Simulation summary

the VWNb2O8(010) surface (space group #35) (10.2 Å slab) was studied in revPBE (remark: not the ground state), where its net magnetization equals 0.17 μB per atom.
Within r²SCAN, the (110) surface of full-Heusler Co2ZrGa (space group Fm-3m) (4.2 Å film) is found to have a net magnetization of 0.19 μB per atom.
the AlFeCo2(110) surface (space group #123) (4.0 Å slab) was studied in PBE, where its net magnetization equals 1.29 μB per atom.
ordered Ta1.5Nb0.5CrC3 (space group #25) was studied in LDA (remark: doubtful), where its net magnetization equals 0.33 μB per atom.
the Al2CoRh(110) surface (space group #123) (8.3 Å slab) was studied in r²SCAN, where its net magnetization equals 0.14 μB per atom.
Within PBE, hcp Tb (space group P63/mmc) (remark: doubtful: the cells may be in different spin or electronic states, so their differences needn't come from the stated change) is found to have a net magnetization of 6.75 μB per atom. Measurements on Tb (P63/mmc) find a saturation moment per atom of 9.34 μB (low-temperature saturation magnetization).
Within PBE, MoOS (space group #216) (remark: doubtful: the cells may differ in a second way, such as a distortion that only some of them made, so their differences needn't come from the stated change) is found to have a net magnetization of 0.67 μB per atom.
Within vdW-DF, 1T-CrTe2 (space group P-3m1) is found to have a net magnetization of 0.82 μB per atom. As measured, it has a saturation moment per atom of 0.7 μB (magnetisation).
IrSrO3 (space group #63) was studied in LAK, where its net magnetization equals 0.20 μB per atom.
the Cu3Au-type Zn3Mn(111) surface (8.8 Å slab) was studied in optB86b-vdW (remark: not the ground state), where its net magnetization equals 0.85 μB per atom.
Within PBE, the (110) surface of CrAu4 (space group I4/m) (9.2 Å film) is found to have a net magnetization of 0.80 μB per atom.
Within r²SCAN, Fe3Co3PdPt2Ni3 (space group Pm) is found to have a net magnetization of 1.44 μB per atom.
Within LDA, a 2D slab of MnP2SnSe5S is found to have a net magnetization of 0.50 μB per atom.
Within PBEsol, Fe2KAs2 (space group #139) is found to have a net magnetization of 0.28 μB per atom.
The (001) surface of Ni (space group Fm-3m) (8.7 Å film) was studied in PBE (remark: doubtful), where its net magnetization equals 0.65 μB per atom.
Within PBEsol, Al5Cu4Fe (space group #12) is found to have a net magnetization of 0.07 μB per atom.
A sheet of Cr2SOBr2 was studied in HSE06, where its net magnetization equals 1.00 μB per atom.
Within PBEsol, a (11-20)-oriented surface of nickel metaphosphate (NiP2O6) (space group #162) (6.7 Å slab) (remark: not the ground state) is found to have a net magnetization of 0.22 μB per atom.
Within revPBE, Co3Nb3Ge2Si (space group #189) is found to have a net magnetization of 0.16 μB per atom.
C2/c clinoferrosilite (ferrous metasilicate) was studied in r2SCAN+rVV10, where its net magnetization equals 0.80 μB per atom.
A (0001) film of Ru (about 8 Å thick, with Co for the outermost Ru) was studied in vdW-DF-cx, where its net magnetization equals 0.76 μB per atom.
Within PBEsol, a (100)-cut slab of vanadium dioxide (VO2) (thickness ~11 Å, S replacing the outermost O atoms) is found to have a net magnetization of 0.32 μB per atom.
The (110) surface of FePt2Ni (space group Pmmm) (8.6 Å film) was studied in optB88-vdW, where its net magnetization equals 1.09 μB per atom.
The (0001) surface of Fe3Sn (space group P63/mmc) (8.5 Å film) was studied in PBE, where its net magnetization equals 1.68 μB per atom.